Within HSE03, cubic PTO (#221) (started as Pmmm) (remark: doubtful: it includes the strain energy of another functional's geometry) is found to have an E − E(P4mm) of 35.08 meV/atom.
A sheet of ordered Hf₀.₅Zr₀.₅O₂ (+1% uniaxial strain in its plane, at right angles to a shortest lattice vector) was studied in PBE, where its IP equals 7.78 eV.
Within PBEsol, TiPN₃ (#38) is found to have a shear modulus (VRH average) of 58.66 GPa, a polycrystalline Young's modulus (Hill) of 159.1 GPa, a VRH Poisson's ratio of 0.356, a longitudinal wave velocity of the polycrystalline aggregate of 9.124 km s⁻¹ and an aggregate shear-wave velocity V_S of 4.314 km s⁻¹.
Within LDA, CdHgSeTe (Pmm2) is found to have a lowest q = 0 optical phonon frequency ν_opt (minus sign if imaginary) of 25.40 cm^-1.
Within r2SCAN+rVV10, Ge₂BiInTe₅ (#160) (remark: doubtful: it includes the strain energy of another functional's geometry) is found to have a ΔE_f of -0.18 eV atom⁻¹.
CsSrWNbO₆ (#216) was studied in r2SCAN, where its ΔE_f equals -2.60 eV atom⁻¹.
Within PBE, M'-yttrium tantalate is found to have an average electron effective mass of 1.72 m0.
LaCN₂Cl (#11) (+4.5% biaxial strain in the (001) plane, other dimensions held) was studied in PET-OMAD-S (machine-learned potential), where its strain energy equals 31.53 meV/atom and its mean in-plane normal stress in the tension-positive convention equals 6.181 GPa.
Within PET-OMAD-S (machine-learned potential), Si2CN4 (Aea2) (-2% biaxial strain in the (001) plane) is found to have a strain energy of 10.41 meV/atom and a mean in-plane normal stress in the tension-positive convention of -5.420 GPa.
Within PET-OMat-S (machine-learned potential), Na₂BaSi₄ (#46) is found to have a V/N of 26.8 Å³/atom. Experimentally, it has a volume of 26.21 Å³/atom (296 K, diffraction).
Within PBE, molybdenum (#225) is found to have an electronic density of states near the Fermi level (within about 0.2 eV) of 1.250 states/eV per atom and an average band velocity magnitude at E_F of 5.503 10⁵ m/s.
Zr2AlC MAX phase (P63/mmc) was studied in PBEsol, where its V/N equals 17.0 Å³/atom.
zinc metastannate (#161) (+2% biaxial strain in the (0001) plane) was studied in LDA, where its calculated E_g equals 0.85 eV. In the lab, unstrained ZnSnO3 (R3c) shows a band gap of 3.4 eV.
ordered SrZr₀.₅Ti₀.₅O₃ (#87) (-1.5% uniaxial strain along [110]) was studied in r2SCAN (remark: doubtful), where its reciprocal of the direction-averaged inverse hole effective mass equals 1.990 m0.
Ga2Sb2SeSTe4 (Imm2) was studied in PBEsol, where its lattice parameter along the a axis equals 4.097 Å, its b-axis lattice constant equals 5.982 Å, its c lattice constant equals 21.26 Å, its theoretical density equals 6.401 g/cm3 and its mean distance to the closest neighbouring atom equals 2.855 Å.
AgCrSeTe (#160) was studied in LDA (remark: without LO-TO splitting), where its ω_max(Γ) equals 260 cm^-1.
Within PBE+D3(BJ), WSTe (P-6m2) (+1.2% biaxial strain in the (0001) plane) is found to have a V/N of 20.9 Å³/atom.
Within PET-OMat-S (machine-learned potential), Nb₂ZrPdSi₄ (#6) (remark: without LO-TO splitting) is found to have an ω_max(Γ) of 420 cm^-1.
Within HSE03, a sheet of BiInS₃ is found to have a calculated minimum direct band gap of 1.319 eV.
Within r2SCAN, protactinium tetrachloride (#141) is found to have a V/N of 27.0 Å³/atom. Experimentally, it has a volume of 26.25 Å³/atom (diffraction).
In3GaSe3S (P3m1) was studied in PBE+D3(BJ), where its lattice parameter along the a axis equals 3.929 Å, its c lattice constant equals 16.34 Å, its theoretical density equals 5.193 g/cm3, its mean distance to the closest neighbouring atom equals 2.585 Å, its smallest first-neighbour distance of indium equals 2.545 Å and its longest In–X distance (X = first-shell neighbor) equals 2.786 Å.
Within PBE+U, Rb₂K₄Co₂O₅ (#136) is found to have a V/N of 21.0 Å³/atom.
A sheet of AlBAs₂ (on the lattice of AlBP2) was studied in HSE06, where its IP equals 5.35 eV.
ordered MoS₀.₅SeTe₀.₅ (#11) was studied in LAK, where its reciprocal of the direction-averaged inverse hole effective mass equals 1.091 m0.
GeSc₂Se₂Te₂ (#44) (-3% uniaxial strain along [001]) was studied in PBE, where its lattice parameter along the a axis equals 5.680 Å, its b-axis lattice constant equals 5.830 Å, its c lattice constant equals 11.04 Å, its theoretical density equals 5.229 g/cm3, its mean distance to the closest neighbouring atom equals 2.690 Å and its smallest first-neighbour distance of tellurium equals 2.805 Å.
A sheet of zirconium pentatelluride (+2.25% biaxial strain in its plane) was studied in PBE, where its strain energy equals 8.706 meV/atom and its mean normal membrane stress (tension positive) equals 1.344 N/m.
Nb₂MoReS₈ (#25) (-1.6% uniaxial strain along [100]) was studied in PBE+D3(BJ), where its lattice parameter along the a axis equals 3.153 Å, its b-axis lattice constant equals 11.95 Å, its c lattice constant equals 5.573 Å, its theoretical density equals 5.728 g/cm3, its mean distance to the closest neighbouring atom equals 2.405 Å and its smallest first-neighbour distance of niobium equals 2.430 Å.
Within MACE-MPA-0 (machine-learned potential), LiBiSn2O6 (P4/mmm) is found to have a lowest q = 0 optical phonon frequency ν_opt (minus sign if imaginary) of -256.3 cm^-1.
Pd3TeSe5 (P3m1) was studied in PBE+D3(BJ), where its V/N equals 20.0 Å³/atom.
Mo4S7Se (Pm) (-3% biaxial strain in the (001) plane) was studied in HSE06@PBE, where its calculated minimum direct band gap equals 1.581 eV.
Within vdW-DF-cx, ordered KCl₀.₅Br₀.₅ (#166) (+3% uniaxial strain along [11-20], other dimensions held) is found to have a calculated E_g of 4.73 eV.
Within LAK, WMo₂N₃ (#164) (+1.6% biaxial strain in the (0001) plane) is found to have a calculated E_g of 0.00 eV.